Relaxed structures from a DFT study of S on As's site in BAs (F-43m)

They can include metastable forms and reference structures, such as a clean host or a free molecule. Learned potentials proposed many of the starting structures, and made any amorphous part.

A periodic cell (As26B27S, charge -1), relaxed in r2SCAN with forces of up to 0.27 eV/Å left:
54
Lattice="-7.1767 0 7.1767 0 7.1767 7.1767 -7.1767 7.1767 0" pbc="T T T"
B -7.205 7.153 0.078
B -4.783 2.392 2.397
B -2.389 4.786 2.4
As -3.588 3.587 3.579
As -5.996 5.997 3.555
As -8.355 8.355 3.555
B -7.175 2.392 4.813
B -2.386 2.397 4.783
B -9.566 4.786 4.791
B -4.777 4.788 4.783
B -0.002 4.783 4.783
B -11.957 7.18 4.813
B -7.174 7.178 4.785
B -2.393 7.174 4.783
As -5.97 3.588 5.991
As -8.364 5.986 5.968
As -3.584 5.978 5.973
As -10.761 8.381 5.99
As -5.978 8.374 5.97
As -8.373 10.771 5.973
B -7.169 4.791 7.179
B -9.56 7.183 7.178
B -4.779 7.176 7.178
B -7.177 9.572 7.178
B -2.396 9.566 7.178
B -9.566 11.963 7.189
B -4.786 11.958 7.178
B -11.923 9.598 7.252
As -8.361 3.58 8.343
As -10.771 5.992 8.343
S -13.156 8.373 8.328
As -5.97 5.983 8.37
As -8.369 8.382 8.37
As -3.587 8.367 8.369
As -10.746 10.782 8.373
As -5.986 10.766 8.369
As -8.385 13.144 8.373
B -11.995 7.221 9.533
B -14.315 9.527 9.533
B -7.172 7.18 9.575
B -9.56 9.585 9.58
B -11.942 11.97 9.579
B -7.19 11.956 9.579
B -9.573 14.341 9.579
As -10.778 8.393 10.731
As -13.136 10.752 10.732
As -8.367 5.985 10.756
As -5.978 8.374 10.774
As -8.367 10.765 10.769
As -10.764 13.16 10.769
B -11.958 9.57 11.962
As -10.768 10.762 13.144
As -8.37 8.368 13.167
As -13.162 13.161 13.168
